Simulation summary

crystal	space group	case	theory	remark	result	experiment
PbCdSSe	P3m1, #156	-	PET-OMat-S (machine-learned potential)	-	c11 45.93 GPa; c12 29.87 GPa; c13 33.25 GPa; c33 51.46 GPa; c44 -2.63 GPa	-
ordered Mg0.5Zn0.5Se0.5Te0.5	R3m, #160	-	PET-OMAD-S (machine-learned potential)	-	c11 65.35 GPa; c12 62.10 GPa; c13 40.33 GPa; c33 95.03 GPa; c44 18.49 GPa	-
Li2CuSb	Fm-3m, #225	-	PET-MAD-S 1.6 (machine-learned potential)	-	c11 28.75 GPa; c12 51.66 GPa; c44 50.51 GPa	-
Sn3SSeTe	P3m1, #156	at the lattice parameters of Pb3SSeTe	PBEsol	-	c11 66.54 GPa; c12 18.45 GPa; c13 15.98 GPa; c33 28.38 GPa; c44 -33.35 GPa	-
NaICl2	R-3m	-	PBE	doubtful: the cell is unstable against strain in DFT	c11 11.88 GPa; c12 24.74 GPa; c13 4.35 GPa; c33 17.59 GPa; c44 6.19 GPa	-
Pb2ZrTiO6	Fm-3m	-	PBEsol	doubtful: the cell is unstable against strain in DFT	c11 322.2 GPa; c12 109.6 GPa; c44 -32.63 GPa	-
Ba2Zr2N3F3	P-4m2, #115	-	PET-MAD-S 1.6+D3(BJ) (machine-learned potential)	-	c11 213.6 GPa; c12 84.48 GPa; c13 63.47 GPa; c33 218.5 GPa; c44 -152.8 GPa	-
cubic titanium(II) hydride	-	-	PBE	doubtful: the cell is unstable against strain in DFT	c11 130.7 GPa; c12 146.0 GPa; c44 -1.93 GPa	-
L21 AuCuZn2	-	-	MACE-MPA-0 (machine-learned potential)	-	c11 111.7 GPa; c12 116.0 GPa; c44 50.88 GPa	-
Y2SbTe2S	P-3m1	-	MACE-MPA-0 (machine-learned potential)	-	c11 63.85 GPa; c12 41.90 GPa; c13 30.16 GPa; c33 46.25 GPa; c44 -76.36 GPa	-
ordered CaSe0.25Te0.75	P-4m2, #115	-	MACE-MPA-0 (machine-learned potential)	-	c11 20.42 GPa; c12 62.23 GPa; c13 16.81 GPa; c33 8.44 GPa; c44 -0.74 GPa	-
La3Co2	R-3, #148	-	PET-OMat-S (machine-learned potential)	-	c11 38.78 GPa; c12 45.51 GPa; c13 38.17 GPa; c33 55.38 GPa; c44 10.80 GPa	-
β-cobalt metal	-	-	PBE	-	c11 297.2 GPa; c12 173.2 GPa; c44 146.7 GPa	C11 = 225 GPa (298 K), C12 = 160 GPa (298 K), C44 = 92 GPa (298 K)
CdCo2SiO6	P-3m1, #164	-	MACE-MPA-0 (machine-learned potential)	doubtful: it relaxed to a cell whose proportions differ from the given one's by over 8%	c11 110.4 GPa; c12 125.3 GPa; c13 113.5 GPa; c33 239.5 GPa; c44 41.88 GPa	-
CdPbS2	P3m1, #156	-	PET-OMat-S (machine-learned potential)	doubtful: the cell is unstable against strain in DFT	c11 50.76 GPa; c12 29.34 GPa; c13 30.69 GPa; c33 57.06 GPa; c44 -6.55 GPa	-
MgPb2Zn3Se6	P31m	-	PET-OMat-S+D3(BJ) (machine-learned potential)	-	c11 52.51 GPa; c12 26.99 GPa; c13 29.42 GPa; c33 72.93 GPa; c44 -23.85 GPa	-
ordered PdGe0.25Si0.75	R3, #146	-	PET-OMat-S (machine-learned potential)	-	c11 179.8 GPa; c12 112.3 GPa; c13 113.2 GPa; c33 147.6 GPa; c44 -0.13 GPa	-
Pd8Ta3Si	P-6m2, #187	-	SevenNet-0 (machine-learned potential)	-	c11 101.5 GPa; c12 339.7 GPa; c13 140.1 GPa; c33 272.4 GPa; c44 -1.60 GPa	-
LiPbGe	P6_3/mmc, #194	-	PBEsol	doubtful: the cell is unstable against strain in DFT	c11 52.01 GPa; c12 82.20 GPa; c13 9.75 GPa; c33 89.34 GPa; c44 7.07 GPa	-
ordered HgHf0.5Zr0.5Si	P-3m1, #164	-	SevenNet-l3i5 (machine-learned potential)	doubtful: it relaxed to a cell whose proportions differ from the given one's by over 8%	c11 136.1 GPa; c12 177.2 GPa; c13 116.5 GPa; c33 122.4 GPa; c44 21.32 GPa	-
SbAlP2	R3m, #160	-	PBE	-	c11 96.00 GPa; c12 33.88 GPa; c13 8.22 GPa; c33 24.61 GPa; c44 -9.30 GPa	-
CuPtInPb	F-43m, #216	-	PET-OMat-S (machine-learned potential)	-	c11 91.34 GPa; c12 83.37 GPa; c44 -4.46 GPa	-
AuInCl4	R-3m, #166	-	PET-OMat-S+D3(BJ) (machine-learned potential)	-	c11 18.56 GPa; c12 28.43 GPa; c13 12.91 GPa; c33 21.42 GPa; c44 10.64 GPa	-
AsAl3B2N6	P3m1	-	PET-MAD-S 1.6 (machine-learned potential)	-	c11 259.9 GPa; c12 225.4 GPa; c13 64.42 GPa; c33 453.0 GPa; c44 -910.7 GPa	-